According to HSE06, TiGe2 (I4/mmm) (on the lattice of WGe2) has a lowest optical phonon at the zone centre (negative if imaginary) of 146.9 cm⁻¹.
According to PBEsol, InVO4 (Pnc2) has a lowest optical phonon at the zone centre (negative if imaginary) of 116.7 cm⁻¹, a mean lattice thermal conductivity at 300 K of 5.326 W/(m K) and a mean lattice thermal conductivity at 300 K with a single isotope of each element of 5.329 W/(m K).
At the HSE06 level, TiCuIn (P63/mmc) (remark: without LO-TO splitting) shows a highest zone-center phonon frequency of 230 cm⁻¹.
According to PET-OMat-S (machine-learned potential), CaHfNb2B8 (Immm, No. 71) (remark: without LO-TO splitting) has a highest zone-center phonon frequency of 774 cm⁻¹.
At the r2SCAN level, In2Ga2N3As (Pmm2, No. 25) ((010) in-plane biaxial strain of +1.2%) shows a computed band gap of 0.0 eV.
According to HSE06+BSE, ordered Sc0.5Al0.5N (P3m1, No. 156) has a binding energy of the lowest direct exciton of 0.325 eV, an energy of the lowest bright exciton of 4.112 eV and a refractive index at 589 nm with excitons of 2.526.
At the PBEsol level, MgZrZn (P4/nmm, No. 129) (+3.6% (001) biaxial strain, out-of-plane dimension fixed) shows a density of states within about 0.2 eV of the Fermi level of 0.677 states/eV per atom, an energy relative to the unstrained cell of 23.66 meV/atom and a mean in-plane stress, positive in tension of 4.849 GPa.
At the PBEsol level, YAsS2 (Cm) shows a hole mass (harmonic mean over directions) of 1.007 m_e, a shear modulus (Hill average) of 15.49 GPa, a Young's modulus (Hill average) of 40.54 GPa, a Poisson's ratio (Hill average) of 0.309 and a longitudinal speed of sound in a polycrystal of 3.928 km/s.
At the r2SCAN level, CdZnIn4O8 (R3m) (remark: without LO-TO splitting) shows a highest zone-center phonon frequency of 634 cm⁻¹.
At the HSE06 level, BaNb2O6 (barium metaniobate) (Pbam, No. 55) shows a volume of 14 Å³ per atom. Measurements on BaNb2O6 (P21/c) find a volume of 13.86 Å³/atom (diffraction).
According to HSEsol, Si4Ge3Sn (Cm) has a volume of 23 Å³ per atom.
According to PET-MAD-S 1.6 (machine-learned potential), CaCd2Zn2Te5 (R3m, No. 160) (uniaxially strained by +1.5% along [0001]) has a volume of 34 Å³ per atom.
At the HSE06 level, MgLi2SiTe4 (I-42m, No. 121) (uniaxially strained by +1% along [100]) shows a computed band gap of 2.2 eV.
According to HSE06, Pb4Ir2Pt2C3N (Fmmm, No. 69) has a density of states within about 0.4 eV of the Fermi level of 0.292 states/eV per atom.
At the N12 level, Sc4SbTe4 (C2/m) (-1% uniaxial strain along [001]) shows a density of states within about 0.2 eV of the Fermi level of 0.323 states/eV per atom, an energy relative to the unstrained cell of 0.547 meV/atom and a uniaxial stress, positive in tension of -0.604 GPa.
According to PBEsol, RbAgBr2 (R-3m, No. 166) has a lowest optical phonon at the zone centre (negative if imaginary) of 57.41 cm⁻¹, a mean electronic relative permittivity of 3.857, a long-wavelength refractive index (mean over directions) of 1.964 and a birefringence (extraordinary less ordinary index) of -0.116.
According to PBEsol on HSE06 bands + SOC, rutile tin dioxide (P4_2/mnm, No. 136) has an electron mobility at 300 K (mean over directions) of 379.6 cm²/(V s), an electron mobility at 300 K (in the basal plane) of 327.6 cm²/(V s), an electron mobility at 300 K (along c) of 483.5 cm²/(V s), an electron mobility at 300 K (in the strained plane, on average) of 405.6 cm²/(V s) and an electron mobility at 300 K (normal to the strained plane) of 327.6 cm²/(V s). Measurements on it find an electron mobility of 240 cm²/(V s) (rutile, single crystal, 300 K, Hall mobility) and an electron mobility of 260 cm²/(V s).
At the PBEsol level, CsClF6 (R-3) (remark: without LO-TO splitting) shows a highest zone-center phonon frequency of 588 cm⁻¹.
At the PBEsol level, HfGeO4 (hafnium germanate) (C222_1, No. 20) (remark: without LO-TO splitting) shows a highest zone-center phonon frequency of 1019 cm⁻¹.
According to AM05, Cs2POF5 (I4mm, No. 107) has a mean electron effective mass of 0.55 electron masses.
According to r2SCAN, YCuAl5 (P4/mmm) has a resistivity from phonons at 300 K (in the basal plane) of 10.58 μΩ cm, a resistivity from phonons at 300 K (along c) of 20.43 μΩ cm, an electron-phonon coupling constant λ of 0.292 and an electrons' mean free path at 300 K of 13.14 nm.
According to PET-OMat-S (machine-learned potential), Ti2Zn (P-62m) has a lowest optical phonon at the zone centre (negative if imaginary) of 114.6 cm⁻¹.
According to PBEsol, ZnSe (P63/mmc) has a density of states within about 0.2 eV of the Fermi level of 0.164 states/eV per atom, a mean Fermi velocity of 3.534 10⁵ m/s and an energy relative to the zinc blende structure of 272.2 meV/atom.
According to r2SCAN, Sr2Zn2O2SeTe (P3m1, No. 156) has a formation energy of -1.9 eV per atom.